DFT results

We ran r²SCAN on PdSi (palladium monosilicide) (P4/nmm) and found that its cell volume per atom is 14.2 A^3/atom. When PdSi (Pnma) is measured, the volume is 14.65 Å³/atom (diffraction).